{"compound": "CuPdAg4", "space_group": "Pmmm", "method": "SevenNet-0 (machine-learned potential)", "remark": "without LO-TO splitting", "ω_max(Γ) [cm^-1]": 175}
{"compound": "Hf2TiSiO8", "space_group": "I-4m2", "method": "PBEsol", "remark": "without LO-TO splitting", "ω_max(Γ) [cm^-1]": 953}
{"compound": "MgCdHg3Te5", "space_group": "R3m", "method": "PET-OMat-S (machine-learned potential)", "remark": "without LO-TO splitting", "ω_max(Γ) [cm^-1]": 245}
{"compound": "In2NP", "space_group": "R3m", "method": "PBEsol", "remark": "without LO-TO splitting", "ω_max(Γ) [cm^-1]": 524}
{"compound": "Li5NBr2", "space_group": "Immm", "method": "r2SCAN", "remark": "without LO-TO splitting", "ω_max(Γ) [cm^-1]": 655}
{"compound": "MgCd3S3Te", "space_group": "Pmn21", "system": "fixed MgHg3S3Te cell", "method": "MACE-MPA-0 (machine-learned potential)", "remark": "without LO-TO splitting", "ω_max(Γ) [cm^-1]": 281}
{"compound": "Ta3Cr", "space_group": "P4/mmm", "system": "(100) in-plane biaxial strain of +2%, no out-of-plane cell relaxation", "method": "HSE06", "remark": "without LO-TO splitting", "ω_max(Γ) [cm^-1]": 261}
{"compound": "SrRh4P3", "space_group": "P4/mmm", "method": "PET-MAD-S 1.6 (machine-learned potential)", "remark": "without LO-TO splitting", "ω_max(Γ) [cm^-1]": 396}
{"compound": "SnHfSi2O8", "space_group": "Cmmm", "method": "PET-OMAD-S (machine-learned potential)", "remark": "without LO-TO splitting", "ω_max(Γ) [cm^-1]": 846}
{"compound": "Na2KPO4", "space_group": "I-42m", "method": "PBEsol", "remark": "without LO-TO splitting", "ω_max(Γ) [cm^-1]": 979}
{"compound": "RaNiBr6", "space_group": "R-3m", "system": "fixed RaPdBr6 cell", "method": "r2SCAN", "remark": "without LO-TO splitting", "ω_max(Γ) [cm^-1]": 257}
{"compound": "Ca2AlGeP", "space_group": "P21/m", "method": "r2SCAN", "remark": "without LO-TO splitting", "ω_max(Γ) [cm^-1]": 378}
{"compound": "LaMnAs", "space_group": "P4/nmm", "method": "HSE06+D3(BJ)", "remark": "doubtful; without LO-TO splitting", "ω_max(Γ) [cm^-1]": 217}
{"compound": "WSi5C6", "space_group": "P3m1", "method": "PBEsol", "remark": "without LO-TO splitting", "ω_max(Γ) [cm^-1]": 884}
{"compound": "hexagonal WSi2", "space_group": "P6222", "system": "-0.8% [11-20] uniaxial strain", "experiment": "WSi2 (I4/mmm): highest zone-centre phonon = 450 cm⁻¹ (film, Raman scattering)", "method": "PBEsol", "remark": "without LO-TO splitting", "ω_max(Γ) [cm^-1]": 422}
{"compound": "Sc3S2", "space_group": "R-3m", "system": "+2.25% shear, axes [11-20] and [0001]", "method": "r2SCAN", "remark": "without LO-TO splitting", "ω_max(Γ) [cm^-1]": 340}
{"compound": "CdZn4S3Te2", "space_group": "R3m", "system": "at p = 4 GPa", "method": "Stillinger-Weber (force field)", "remark": "without LO-TO splitting", "ω_max(Γ) [cm^-1]": 460}
{"compound": "HgP2", "space_group": "P63/mmc", "method": "LDA", "remark": "doubtful: it relaxed to a cell whose proportions differ from the given one's by over 8%; without LO-TO splitting", "ω_max(Γ) [cm^-1]": 510}
{"compound": "SrZnS2O8", "space_group": "P-3m1", "method": "PBEsol", "remark": "without LO-TO splitting", "ω_max(Γ) [cm^-1]": 1173}
{"compound": "In2GaAs3", "space_group": "I-4m2", "method": "r2SCAN", "remark": "without LO-TO splitting", "ω_max(Γ) [cm^-1]": 245}
{"compound": "SrBa2PbTeSe3", "space_group": "Pm", "method": "PET-OMAD-S (machine-learned potential)", "remark": "without LO-TO splitting", "ω_max(Γ) [cm^-1]": 144}
{"compound": "Y6BiO12", "space_group": "R-3", "method": "PBEsol", "remark": "without LO-TO splitting", "ω_max(Γ) [cm^-1]": 613}
{"compound": "ScAt3", "space_group": "Cmcm", "method": "PET-MAD-S 1.6+D3(BJ) (machine-learned potential)", "remark": "doubtful: it relaxed to a cell whose proportions differ from the given one's by over 8%; without LO-TO splitting", "ω_max(Γ) [cm^-1]": 231}
{"compound": "In3AlSe6", "space_group": "R3", "system": "+1.5% biaxial strain in the (0001) plane, other dimensions held", "method": "PBEsol", "remark": "without LO-TO splitting", "ω_max(Γ) [cm^-1]": 247}